We ran LC-ωPBE on scheelite-type CaWO4 (single point on the r2SCAN geometry) and found that its theoretical lowest direct bandgap is 11.39 eV.
We ran QSGW on cotunnite-type SnCl2 (lattice parameters and atomic positions from r2SCAN+rVV10) and found that its theoretical lowest direct bandgap is 5.73 eV. Measurements on it find a band gap of 3.9 eV.
We ran DD-RSH-CAM with spin-orbit coupling on Pb4(BO3)2(SO4) (P2_1/c) (single point on the r2SCAN geometry) and found that its theoretical lowest direct bandgap is 5.27 eV. As measured, it has a band gap of 4.03 eV (monoclinic).
We ran HSE06 hybrid DFT on B1 NaBr and found that its theoretical lowest direct bandgap is 5.30 eV. Experiment gives it a band gap of 7.5 eV (NaCl structure, approximate value).
We ran HISS on 2H-SnS2 (lattice parameters and atomic positions from r2SCAN+rVV10) and found that its theoretical lowest direct bandgap is 3.07 eV. Measurements on it find a smallest direct gap of 2.88 eV (optical measurement).
We ran rVV10 on CsCuS6 (P-1) and found that its theoretical lowest direct bandgap is 0.88 eV. Experiment gives it a band gap of 2.2 eV.
When SrCu2O2 (I4_1/amd) is calculated with HSEsol, the theoretical lowest direct bandgap is 3.09 eV. As measured, SrCu2O2 (I41/amd) has a band gap of 3.34 eV (polycrystal, spectroscopic ellipsometry).
We ran DD-r2SCANH with spin-orbit coupling on YAG (Y3Al5O12) (Ia-3d) (single point on the r2SCAN geometry) and found that its theoretical lowest direct bandgap is 7.77 eV. As measured, it has a band gap of 6.6 eV (garnet).
When KAg2SbS3 (P-1) (single point on the r2SCAN geometry) is calculated with G0W0@HSE06, the theoretical lowest direct bandgap is 3.08 eV.
We ran G0W0@PBE on orthorhombic ZnSb (single point on the r2SCAN geometry) and found that its theoretical lowest direct bandgap is 0.67 eV.
We ran HSEsol on LiBO2 (P2_1/c) and found that its theoretical lowest direct bandgap is 7.37 eV. Experiment gives LiBO2 (P21/c) an optical gap of 7.56 eV (vacuum-UV transmission cutoff).
When LiZnP (F-43m) is calculated with RPBE, the theoretical lowest direct bandgap is 1.45 eV.
When Sm4GaSbS9 (Aea2) is calculated with PBE0 (remark: 4f levels left out), the theoretical lowest direct bandgap is 3.81 eV. As measured, Sm4GaSbS9 (Aea2) has a band gap of 2.23 eV (orthorhombic).
We ran HSE06 hybrid DFT on LiFePO4 (Pnma) (on the r2SCAN+U structure) and found that its theoretical lowest direct bandgap is 4.18 eV.
When Li2In2SiS6 (Cc) is calculated with HSE06 hybrid DFT, the theoretical lowest direct bandgap is 3.32 eV. In the lab, Li2In2SiS6 (Cc) shows a band gap of 3.61 eV (powder).
We ran G0W0@r2SCAN on SnP2S6 (R3) (lattice parameters and atomic positions from r2SCAN+rVV10) and found that its theoretical lowest direct bandgap is 2.67 eV.
We ran G0W0@HSE06 on Sr2ZnSn2OS6 (P-42_1m) (single point on the r2SCAN geometry) and found that its theoretical lowest direct bandgap is 4.01 eV. As measured, it has a band gap of 3.52 eV.
When KInSe2 (C2/c) is calculated with SCAN, the theoretical lowest direct bandgap is 2.00 eV. Experiment gives KInSe2 (C2/c) an optical gap of 2.71 eV (at an unstated temperature, from a Tauc plot of absorption, on a film).
When K2AgIn3Se6 (C2/c) (lattice parameters and atomic positions from r2SCAN+rVV10) is calculated with B3LYP, the theoretical lowest direct bandgap is 2.38 eV.
We ran PBEsol-1/2 on Ca10Ge16B6O51 (Pba2) (single point on the r2SCAN geometry) and found that its theoretical lowest direct bandgap is 4.73 eV.
We ran optB88-vdW on Ru2Ge3 (P-4c2) and found that its theoretical lowest direct bandgap is 0.42 eV. As measured, it has a band gap of 0.34 eV (tetragonal high-temperature phase, high-temperature phase, gap derived from resistivity, resistivity vs temperature).
When Sm2Mn3Sb4S12 (C2/m) is calculated with rVV10 (remark: 4f levels left out), the theoretical lowest direct bandgap is 0.93 eV. As measured, it has an optical gap of 1.5 eV.
We ran CAM-B3LYP on half-Heusler HoNiSb (single point on the r2SCAN geometry) (remark: 4f levels left out) and found that its theoretical lowest direct bandgap is 3.59 eV.
We ran r2SCANh on SrMgF4 (P2_1) and found that its theoretical lowest direct bandgap is 8.81 eV.